First-principles data

| Formula | Space group | System | Theory | Remark | Result | measured |
|---|---|---|---|---|---|---|
| Al2OsPtY2 | Pmc2_1, no. 26 | (1 0 2) surface plane | r²SCAN | - | surface energy σ 1.42 J/m² | - |
| NTi2Zr | Cmmm, no. 65 | - | r²SCAN | - | net spin moment 0.00 μB per atom | - |
| LuNi | I4_1/amd, no. 141 | - | r²SCAN | - | bulk modulus B_0 95 GPa | - |
| CuTaF6 | R-3 | - | r²SCAN | - | mass density 5.32 g/cm^3; energy relative to the most stable decomposition products 55 meV atom⁻¹; atomisation energy per atom 5.05 eV per atom | - |
| NaO4TiV | Pnma, no. 62 | (0 0 1) surface plane | PET-MAD | - | machine learning force field (MLFF) energy of nondissociative NH3 adsorption at MLFF-relaxed geometries -0.70 eV | - |
| NaCl-type americium monotelluride | - | - | r²SCAN | - | net spin moment 3.50 μB per atom | - |
| AlScY | Pnma, no. 62 | NSP calculation | r²SCAN | - | mass density 3.71 g/cm^3; atomisation energy per atom 4.25 eV per atom; DOS(E_F) 0.879 per eV per atom | - |
| Ti3C2Bi2 | R-3m | (0001) surface | r2SCAN+rVV10 | - | E_vac − E_F 4.05 eV | - |
| Gd16O25 | R3, no. 146 | - | r²SCAN | - | mass density 7.65 g/cm^3; energy relative to the most stable decomposition products 35 meV atom⁻¹; atomisation energy per atom 6.90 eV per atom | - |
| Cu2S4SiSr | P3_121, no. 152 | - | r²SCAN | - | heat of formation -1.08 eV per atom | - |
| AlGaRh2 | Fm-3m, no. 225 | - | r²SCAN | - | heat of formation -0.94 eV per atom | - |
| Bi4Br6Ca12I3K3Se3 | Pm-3n, no. 223 | - | r²SCAN | - | mass density 4.13 g/cm^3; energy relative to the most stable decomposition products 75 meV atom⁻¹; atomisation energy per atom 3.54 eV per atom | - |
| CuNbO6W | R3, no. 146 | - | r2SCAN+U | - | bulk modulus B_0 127 GPa | - |
| Al5Ti2W11 | P2/m, no. 10 | - | r²SCAN | - | shear modulus μ 77 GPa; elastic modulus (E) 204 GPa | - |
| Ca4LaLiMg2S8 | C2/m, no. 12 | - | r²SCAN | - | ion-clamped dielectric constant (r²SCAN) 4.91 | - |
| CsFeOsSc4Te2 | P4/mmm, no. 123 | - | r²SCAN | the magnetic order is undecided | maximum local magnetic moment 1.93 Bohr magnetons; saturation magnetization 0.02 T; magnitude of the spin polarization at the Fermi level 21 %; energy change from FM to the most stable non-FM ordering 3 meV per magnetic atom | - |
| N32Si21Sr7 | Pm, no. 6 | - | r²SCAN | - | heat of formation -1.33 eV per atom | - |
| Th2TiO6 | C2/c | O vacancy | the study of a defect (r2SCAN, against HSE06's band edges) | - | defect formation energy at mid-gap under the most favorable growth conditions 0.04 eV | - |
| GaO6Pb2Ta | R3, no. 146 | (01-12) surface plane | r²SCAN | - | surface energy σ 0.95 J/m² | - |
| beryllium molybdate | Pm-3n, no. 223 | - | r²SCAN | - | atomic volume 23.1 Å3/atom | - |
| K(HNO3)2(NO3) | P1 | - | HSE | - | computed smallest direct band-gap energy E_g,dir 4.80 eV | - |
| lithium borocarbide | P6_3/mmc, no. 194 | (0001) surface plane | r2SCAN+rVV10 | may be polar | surface energy σ 2.25 J/m² | - |
| beta-WB | Cmcm | - | GGA-PBEsol | - | bulk modulus B_0 361 GPa | WB (I41/amd): bulk modulus = 381 GPa (powder, radial X-ray diffraction in a diamond anvil cell to 36 GPa) |
| AlGaSSe2 | P-3m1, no. 164 | - | r2SCAN+rVV10 | - | net spin moment 0.00 μB per atom | - |